TiAgZn3P4 (No. 215), neutral P antisite on the Ti site (P_Ti), 36-atom cell, from the pure elements | r2SCAN | formation energy 1.21 eV
PdNiGeSi, (010) thin film, about 12 Å thick (on the ordered crystal's own axes), with Pt for the outermost Ge | PBE | work function 4.94 eV
BaAlBO3F2 (No. 190) | PBEsol | lattice constant a 4.878 Å | lattice constant c 9.335 Å; vs experimental value: a = 4.888, c = 9.403 Å (single crystal, 296 K, single-crystal X-ray diffraction)
MoRuNi (No. 12) | PBEsol | density of states within about 0.2 eV of the Fermi level 1.057 states/eV per atom
Cs3Sn2PbBr9 (No. 164) | PBE | volume 41.7 Å³ per atom
MoAsF (R3m), sheet, 2 layers | HSE06 | calculated smallest direct gap 1.902 eV
YAuGe (No. 186), (11-20) face, 6.6 Å film | PBEsol (remark: doubtful) | density of states within about 0.2 eV of the Fermi level 0.673 states/eV per atom
Ba2SrHfTi2O9 (No. 65) | r2SCAN | volume 13.1 Å³ per atom
Pt2Al3 (No. 164), (0001) face, 10.5 Å film | PBE | calculated band gap 0.00 eV
Ta3Nb2VN6 (No. 150) | PBEsol | density of states within about 0.4 eV of the Fermi level 0.161 states/eV per atom | energy of mixing from TaNbN2 and TaVN2 in the P321 structure -1.901 meV/atom
ordered GaTe0.5Se0.5 (No. 156), 2D sheet, 1 layer | PBE+D3+SOC (remark: doubtful) | ionization energy 5.10 eV
niobium phosphide (NbP) (No. 109), (100) face, 6.7 Å film | optB88-vdW | work function 4.99 eV
ordered AgBr0.5I0.5 (No. 99) | PBE+D3(BJ) | volume 27.7 Å³ per atom
wurtzite zinc sulphide (No. 186), (10-10) face, 13.1 Å film | PBE+D3 (remark: doubtful: it includes the strain energy of another functional's geometry) | surface energy 0.64 J/m²
TiNbCN (No. 160), neutral C antisite on the N site (C_N), 28-atom cell, from the pure elements | PBE | formation energy 1.23 eV
AgCuIn4 (No. 97), neutral Ag-site vacancy (V_Ag), 24-atom cell | PBEsol | density of states within about 0.4 eV of the Fermi level 0.397 states/eV per atom